Simulation summary

Crystal  Symmetry  Method  Remark  Result  observed
TaVO5  #25  PBEsol  -  formation energy from the elements -2.58 eV per atom  -
Ni2GaAl2  #156  PBEsol  -  cell parameter a 3.997 Å; lattice parameter c 4.856 Å; density ρ 5.959 g/cm^3; average distance from each atom to its closest neighbor 2.413 Å  -
kyanite (Al2SiO5)  -  PBE  doubtful: it includes the strain energy of another functional's geometry  formation energy from the elements -2.84 eV per atom  formation enthalpy = -2590 kJ/mol, or -3.36 eV/atom (298.15 K, solution calorimetry and heat capacities)
WReSe2Te2  #156  PBEsol  doubtful: it includes the strain energy of another functional's geometry  formation energy from the elements -0.09 eV per atom  -